K6Si2O7 (P21/c) | PW91 | calculated band gap 3.8 eV
Pb2ZrTiO6 (PZT 50/50) (I4mm), biaxially strained by -0.8% in the (001) plane | PBEsol | strain normal to the (001) plane 1.225 %
Nb6InSn (Pm-3) | MACE-MPA-0 (machine-learned potential) | shear modulus (Hill average) 61.93 GPa | Young's modulus (Hill average) 158.9 GPa | elastic constant C11 204.0 GPa | elastic constant C12 81.21 GPa | elastic constant C44 62.28 GPa
InGaN2 (P-4m2) | PBE (remark: doubtful: the gap is so narrow that the bands may be crossed or inverted) | calculated band gap 0.1 eV; vs measured: In0.5Ga0.5N (alloy, wurtzite, P63mc): band gap 1.75 eV (film, 295 K, optical absorption)
MgCdS2 (R-3m), biaxially strained by +0.75% in the (0001) plane | PBE | lattice constant a 3.826 Å | lattice constant c 18.51 Å | density 4.265 g/cm³ | mean distance to the nearest neighbour 2.671 Å | shortest distance from Cd to its first shell of neighbours 2.743 Å | longest distance from Cd to its first shell of neighbours 2.743 Å
W4Re (R-3m) | SCAN | volume 15 Å³ per atom
Gd8BiSb5 (I-4) | PBE+U | largest spin moment on one atom 7.120 μB
Cu2PI (R-3m) | PBEsol | density 6.806 g/cm³ | mean distance to the nearest neighbour 2.492 Å | lattice constant a 3.695 Å | lattice constant c 17.64 Å | mean distance from the Cu site to its 3 nearest neighbours 2.369 Å
RuNi (P4/mmm), +1.5% shear strain between [001] and [100] | r²SCAN+rVV10 | calculated band gap 0.0 eV
KNaTiO3 (C2/c), +3% uniaxial strain along [010] | PBEsol | lattice constant a 5.718 Å | lattice constant b 11.32 Å | lattice constant c 5.413 Å | density 3.023 g/cm³ | mean distance to the nearest neighbour 2.074 Å | shortest distance from Na to its first shell of neighbours 2.317 Å
Hf2SnGeO8 (Cmmm), +1% biaxial strain parallel to (001), zero out-of-plane strain | PBEsol | electron effective mass 0.33 electron masses
ceria (CeO2) (Fm-3m), +1% uniaxial strain along [110] | PET-OMat-S (machine-learned potential) | energy relative to the unstrained cell 0.638 meV/atom | uniaxial stress, positive in tension 1.493 GPa
NaOH (sodium hydroxide) (Pbcm) | MACE-MPA-0+D3(BJ) (machine-learned potential) (remark: doubtful: it relaxed to a cell whose proportions differ from the given one's by over 8%) | volume 10 Å³ per atom; vs measured: NaOH (P21/m): volume 10.98 Å³/atom (diffraction)
HfVO4 (P4/mmm), at 9 GPa | PBEsol | volume 9 Å³ per atom
MgGaAlO4 (Imma), +2% biaxial strain parallel to (001), zero out-of-plane strain | PBE | electron effective mass 0.31 electron masses
NbO2 (niobium dioxide), 2D sheet | LDA | density of states within about 0.2 eV of the Fermi level 0.709 states/eV per atom
Fe2CoPd (I4/mmm) | PBE | density 9.084 g/cm³ | mean distance to the nearest neighbour 2.602 Å | lattice constant a 3.741 Å | lattice constant c 7.236 Å | mean distance from the Pd site to its 12 nearest neighbours 2.617 Å
antifluorite Mg2Ge (Fm-3m), at 1.5 GPa | r2SCAN | hole mass (harmonic mean over directions) 0.210 m_e | melting point 1514 K; vs measured: Mg2Ge (CaF2 type, Fm-3m) at ambient pressure: hole mass 0.31 m_e (two degenerate upper valence bands, single value); Mg2Ge (cubic, Fm-3m) at ambient pressure: melting point 1388 K
Mg2HfTiO6 (I4/m) | PBEsol | electron effective mass 0.35 electron masses
InAl3O6 (R-3) | PBEsol | elastic constant C13 72.66 GPa | elastic constant C33 302.6 GPa | elastic constant C44 74.28 GPa | Poisson's ratio (Hill average) 0.255 | longitudinal speed of sound in a polycrystal 8.228 km/s | transverse speed of sound in a polycrystal 4.719 km/s
BaGe (barium monogermanide) (Cmcm) | PBEsol | density of states within about 0.2 eV of the Fermi level 0.356 states/eV per atom
cubic strontium zirconate | r2SCAN | formation energy -3.6 eV per atom; vs measured: SrZrO3 (Pnma): formation enthalpy -1767.3 kJ/mol (298 K)
HfGe2VO8 (C222) | PBE | magnetic moment 0.1 μB per atom
Ti4N4Cl3Br, 2D sheet | PET-MAD-S 1.6 (machine-learned potential) | mean in-plane Young's modulus of the sheet 141.9 N/m